We ran PET-OMAD-S (machine-learned potential) on hexagonal Hf3Al3C5 in P6_3/mmc (-0.5% biaxial strain in the (0001) plane) and found that its cell volume per atom is 12 Å^3/atom.
We ran PW91 on hexagonal WP in P-6m2 and found that its cell volume per atom is 15 Å^3/atom. When WP (Pnma) is measured, the volume is 14.39 Å³/atom (diffraction).
We ran vdW-DF-cx on orthorhombic ordered Hf0.5Ti0.5Se2 in Cmmm (+4.5% uniaxial strain along [100]) and found that its cell volume per atom is 25 Å^3/atom.
When monoclinic ordered ZnSe0.75Te0.25 in Cm is calculated with PBEsol, the cell volume per atom is 24 Å^3/atom.
When orthorhombic ordered Ba0.5Sr0.5Zr0.5Ti0.5O3 in Pmm2 (+3% biaxial strain in the (001) plane) is calculated with r2SCAN, the cell volume per atom is 14 Å^3/atom.
When Co in Fm-3m (started as fcc) is calculated with PET-OMat-S (machine-learned potential), the cell volume per atom is 11 Å^3/atom. In the lab, it shows a volume of 11.13 Å³/atom (diffraction).
When monoclinic In3AuSn in Cm (+2.4% biaxial strain in the (001) plane) is calculated with PBEsol, the cell volume per atom is 25 Å^3/atom.
We ran SevenNet-l3i5 (machine-learned potential) on rhombohedral ScZnInO4 in R3m and found that its cell volume per atom is 13 Å^3/atom.
When hexagonal LaRu3Pb2 in P6/mmm is calculated with PBE, the cell volume per atom is 21 Å^3/atom.
We ran LDA on orthorhombic ZrWSi2 in Pmmm (at 9 GPa) and found that its cell volume per atom is 15 Å^3/atom.
When cubic SrSnO3 in Pm-3m (at 20 GPa) is calculated with PBEsol, the cell volume per atom is 12 Å^3/atom. Experiment gives SrSnO3 (Pnma) at ambient pressure a volume of 13.13 Å³/atom (diffraction).
We ran PET-MAD-S 1.6 (machine-learned potential) on monoclinic In5GaSb6 in Cm and found that its cell volume per atom is 34 Å^3/atom.
When tetragonal Nb3P in I-42m (at 5 GPa) is calculated with PET-OMat-S (machine-learned potential), the cell volume per atom is 16 Å^3/atom.
When W2Mo2Ge3Si5 in Pm is calculated with MACE-MPA-0 (machine-learned potential), the cell volume per atom is 14 Å^3/atom.
We ran GFN1-xTB (tight binding) on trigonal ordered W0.5Mo0.5S0.75Se1.25 in P3m1 (+0.8% biaxial strain in the (0001) plane) and found that its cell volume per atom is 19 Å^3/atom.
When tetragonal RuFe2Ni in P4/mmm is calculated with MACE-MPA-0 (machine-learned potential), the cell volume per atom is 12 Å^3/atom.
When InGa3Al4N8 in Cm (+1.5% uniaxial strain along [001]) is calculated with r2SCAN, the cell volume per atom is 11 Å^3/atom.
We ran PBEsol on monoclinic GeZn2O3 in Cm and found that its cell volume per atom is 12 Å^3/atom.
We ran MACE-MPA-0 (machine-learned potential) on ZrHf2NbN4 in Cmmm (+1.2% uniaxial strain along [010]) and found that its cell volume per atom is 12 Å^3/atom.
When CuCo2S4 in Fd-3m is calculated with PBE, the cell volume per atom is 15 Å^3/atom. In the lab, it shows a volume of 15.14 Å³/atom (diffraction).
We ran MACE-MPA-0 (machine-learned potential) on monoclinic TaCr3VN5 in Cm (+2.4% uniaxial strain along [010]) and found that its cell volume per atom is 9 Å^3/atom.
When LaCuOSe in P4/nmm (-1.6% biaxial strain in the (001) plane) is calculated with r²SCAN+D3(BJ), the cell volume per atom is 18 Å^3/atom. When unstrained LaCuOSe (P4/nmm) is measured, the volume is 18.19 Å³/atom (diffraction).
When hexagonal Zn2AsI in P-6m2 (at 0.5 GPa) is calculated with PBE, the cell volume per atom is 23 Å^3/atom.
When MnCo6Pt in P4/mmm (-2% uniaxial strain along [110]) is calculated with PET-OMat-S (machine-learned potential), the cell volume per atom is 11 Å^3/atom.